We ran SCC-DFTB (tight binding) on fcc Ag and found that its volume is 19 Å³ per atom. As measured, Ag (Fm-3m) has a volume of 17.05 Å³/atom (293 K, diffraction). We ran PET-OMat-S (machine-learned potential) on Cs2SnPbI6 (space group Pmn21) and found that its bulk modulus is 9 GPa. We ran DFT-PBE on alpha-FeSi₂ and found that its lattice constant a is 2.703 Å and its lattice constant c is 5.139 Å. Experimentally, it has a = 2.725, c = 5.202 Å (diffraction). When MgCd₂Zn₂Te₅ (space group R3m) is calculated with DFT-r2SCAN, the formation energy is -0.6 eV per atom. When a (101) slab of tetragonal TlInSe₂ (space group I4/mcm) (7.8 Å slab) is calculated with DFT-PBEsol, the calculated smallest direct gap is 1.510 eV. Measurements on TlInSe2 (TlSe type, I4/mcm) find a smallest direct gap of 1.36 eV (single crystal, forbidden direct transition, extrapolated to zero pressure, optical absorption). We ran GFN1-xTB (tight binding) on the point defect Hf_Zr in ZrMoS₄ (space group R3m) (substitution level 1/4) and found that its density of states within about 0.4 eV of the Fermi level is 0.208 states/eV per atom. We ran DFT-r2SCAN on the point defect B_C in Si₂CGe (space group R3m) (substitution level 1/16) and found that its substitution energy is -1.5 eV. We ran BLYP on the (11-20) surface of TaS (space group P-6m2) (9.8 Å film) and found that its calculated band gap is 0.0 eV. When the point defect I_Te (site 4 of 4) in SnGe₄SeTe₄ (space group Cm) (substitution level 1/12) is calculated with DFT (LDA), the calculated widest gap near the Fermi level is 0.355 eV and the calculated gap between filled and empty levels is 0.000 eV. We ran DFT-r2SCAN on a neutral O interstitial in BaSrTi2O6 (space group Cm) (30-atom cell) and found that its calculated widest gap near the Fermi level is 2.281 eV and its calculated gap between filled and empty levels is 2.281 eV. As measured, Ba0.5Sr0.5TiO3 (alloy, Pm-3m) has an optical gap of 3.2 eV (film, spin-coated at 8000 rpm on Si, annealed at 850 C, Tauc plot from reflectance). We ran PBE0@PBE on a sheet of HfSSe (space group P2/m) (2 ML) and found that its calculated band gap is 2.0 eV. When the point defect F_O in NaCuO₂ (space group C2/m) (x_F = 8.33%) is calculated with revTPSS, the net spin moment of the cell is 0.994 μB and the largest spin moment on one atom is 0.291 μB. We ran BLYP on a (010) slab of HfSiO₄ (space group Cmmm) (9.8 Å slab) and found that its electron affinity is 5.6 eV. When the point defect Zn_In (site 2 of 3) in a sheet of In₅GaS₆ (substitution level 1/15) is calculated with DFT-PBEsol, the lattice constant a is 6.589 Å, the height between the outermost atoms is 5.107 Å, the mean distance from the doped site to its 4 nearest neighbours is 2.378 Å and the change in area per atom is 0.322 %. When a (112̄0) slab of TiO₂ (space group P6₂22) (6.7 Å slab) is calculated with DFT-PBEsol, the ionization potential is 6.9 eV. In the lab, TiO2 (anatase, I41/amd) shows an ionisation energy of 7.3 eV (valence band maximum relative to vacuum). We ran PET-OMAD-S (machine-learned potential) on In₂GaAlP₄ (space group Pm) and found that its energy of mixing from In3AlP4 and Ga3AlP4 in the Amm2 structure is 19.00 meV/atom. When the point defect P_Se (site 4 of 4) in WMo₃S₄Se₄ (space group P3m1) (x_P = 8.33%) is calculated with DFT-PBEsol (remark: doubtful), the net spin moment of the cell is 0.010 μB and the largest spin moment on one atom is 0.002 μB. We ran PBE+D3(BJ) on InBr₃ (space group C2/m) and found that its mean spacing of the layers is 6.350 Å. We ran DFT-r2SCAN on wurtzite BP and found that its volume is 12 Å³ per atom. Experimentally, BP (F-43m) has a volume of 11.68 Å³/atom (diffraction). We ran PW91 on the point defect Zn_Si (next to 2 Ge, 3 Si and 5 W) in W₃MoGe₂Si₆ (space group Imm2) (x_Zn = 16.7%) and found that its density of states within about 0.4 eV of the Fermi level is 0.337 states/eV per atom. When a (110) slab of Heusler LiPd₂Ga (6.3 Å slab) is calculated with DFT-PBEsol, the surface energy is 1.2 J/m². When a (112̄0) slab of MgTiNi₂Bi₂ (space group R3m) (6.4 Å slab) is calculated with PW91 (remark: doubtful: it includes the strain energy of another functional's geometry), the surface energy is 1.0 J/m². We ran MACE-MPA-0 (machine-learned potential) on LaCo₂Ge₂ (space group I4/mmm) and found that its formation energy is -0.6 eV per atom. We ran WC on the point defect S_P in ordered AlP₀.₂As₀.₈ (space group R3m) (substitution level 1/4) (remark: doubtful: it includes the strain energy of another functional's geometry) and found that its substitution energy is 0.2 eV. We ran DFT-r2SCAN on ordered Mg₀.₇₅Zn₀.₂₅Cl₂ (space group P1) and found that its mean distance from Mg to its 4 nearest neighbours is 2.344 Å. When a (101̄0) slab of wurtzite ZnO (space group P6₃mc) (11.2 Å slab) is calculated with HSE06@PBE, the calculated smallest direct gap is 2.567 eV. When bulk ZnO (wurtzite, P63mc) is measured, the band gap is 3.2 eV. When a (110) slab of antifluorite Li₂Te (11.5 Å slab) is calculated with vdW-DF-cx (remark: doubtful: it includes the strain energy of another functional's geometry), the surface energy is 0.5 J/m². When a (110) slab of R-Nb₂O₅ (7.3 Å slab) is calculated with DFT-r2SCAN, the ionization potential is 7.1 eV. Experimentally, Nb2O5 (phase not stated) has an ionisation energy of 7.79 eV. When a sheet of GaTe is calculated with DFT (LDA), the ionization potential is 5.2 eV. We ran DFT-PBEsol on ordered In₀.₆Al₀.₄P (space group Cm) (remark: doubtful) and found that its mean electron effective mass is 0.37 electron masses. We ran DFT-PBEsol on the (001) surface of lautite (CuAsS) (space group Pnma) (10.7 Å film) and found that its mean distance to the nearest neighbour is 2.217 Å, its distance between the film's outermost nuclei is 9.788 Å and its shortest distance between two atoms is 2.127 Å. When a (100) slab of Sr₂GaTaO₆ (space group I4/m) (11.1 Å slab) is calculated with DFT-PBE (remark: doubtful: it includes the strain energy of another functional's geometry), the surface energy is 1.1 J/m².